Calculated properties

At the r2SCAN0 level, ordered Al0.5Ga0.5N (P3m1, no. 156) (ordered P3m1 structure with 12% unlike-atom pairs) shows a calculated bandgap of 4.77 eV. According to HSE06, LaPd5 (F-43m) has a calculated bandgap of 0.00 eV. At the HSE06 level, Mn2AlB2 MAB phase ((100)-plane biaxial strain: +1.2%) shows a calculated bandgap of 0.00 eV. As measured, unstrained Mn2AlB2 (Cmmm) has a band gap of 0 eV (metallic, no gap). At the HSE06 level, BaFe2P4O14 (C2/c) (remark: not the ground state) shows a calculated bandgap of 3.80 eV. At the r2SCAN level, SnGePb4 (Cm) (-2% uniaxial strain along [010]) shows a calculated bandgap of 0.00 eV. At the HSE06 level, CaLa2O4 (Fd-3m, no. 227) shows a calculated bandgap of 5.30 eV. According to PBEsol, MgZrPdZn (F-43m) has a calculated bandgap of 0.00 eV. According to r2SCAN, ScIn3S6 (R32, no. 155) (ordered R32 structure with 50% unlike-atom pairs) has a calculated bandgap of 1.64 eV. At the PBEsol+DMFT level, NaVF3 (Imma, no. 74) shows a calculated bandgap of 4.12 eV. According to HSE06, CsKSeF6 (P312, no. 149) has a calculated bandgap of 5.84 eV. At the WC level, tetragonal CaTiO3 perovskite (uniaxially strained by +2.4% along [100]) shows a calculated bandgap of 2.21 eV. Measurements on unstrained CaTiO3 (Pnma) find a band gap of 3.5 eV (approximate value). According to HSE06, In5BP2As4 (P4mm, no. 99) has a calculated bandgap of 0.00 eV. At the MS-PBEl level, Sc3Au4 (I4/mmm, no. 139) (at the lattice parameters of Sc3Cu4) shows a calculated bandgap of 0.00 eV. At the r2SCAN level, CrPd2 (P21/m) (+2.4% biaxial strain in the (001) plane, other dimensions held) shows a calculated bandgap of 0.00 eV. According to HSE06, CoZr4N5 (I4/m, no. 87) (AFM stacking of FM (110) layers) has a calculated bandgap of 0.00 eV. At the r2SCAN+D3(BJ)-ATM level, ScTa2Sn4 (I4/mmm, no. 139) shows a calculated bandgap of 0.00 eV. At the LDA (VWN) level, Ta2BSe2 (R-3m, no. 166) shows a calculated bandgap of 0.00 eV. According to PBEsol, BaSi4O9 (C2, no. 5) has a calculated bandgap of 4.58 eV. According to r2SCAN+rVV10, Sn2SeTe (Pmn21) (on the lattice of Ge2SeTe) has a calculated bandgap of 0.00 eV. According to HSE06, Na2AgAuS2 (P-6m2, no. 187) has a calculated bandgap of 0.00 eV. According to PBEsol, RhAl5 (P-3m1, no. 164) has a calculated bandgap of 0.00 eV. At the r2SCAN level, Hf4CrCN4 (I4mm, no. 107) shows a calculated bandgap of 0.00 eV. At the r2SCAN level, AgCuHgGeTe4 (C2) (C2 order) shows a calculated bandgap of 0.00 eV. At the HSE06+D3(BJ) level, CH7N7O4 (Pc) (remark: doubtful: the cell isn't fully relaxed) shows a calculated bandgap of 4.05 eV. At the GW (G0W0@r2SCAN) level, Ba2MnS3 (Pnma, no. 62) (remark: not the ground state) shows a calculated bandgap of 2.38 eV. According to rev-vdW-DF2, C10H8Br2Cl2P2Pt (P-1, no. 2) has a calculated bandgap of 1.81 eV. According to HSE06, Ga3Al3Sb2PAs3 (Cm, no. 8) has a calculated bandgap of 1.52 eV. According to HSE06, Nb7Mo (P4/mmm, no. 123) ((110)-plane biaxial strain: -1.5%) has a calculated bandgap of 0.00 eV. According to M06-SX, PbHgS2 (P4/mmm, no. 123) (at the lattice parameters of PbCdS2) has a calculated bandgap of 0.00 eV. At the evGW0@r2SCAN level, SrPbPBr (Pmm2, no. 25) shows a calculated bandgap of 1.30 eV. According to PBEsol+SOC, YCr2Si2 (I4/mmm, no. 139) has a calculated bandgap of 0.00 eV. At the rMS-RPBEl level, YCrGa5 (P4/mmm, no. 123) (treated as non-magnetic) shows a calculated bandgap of 0.00 eV.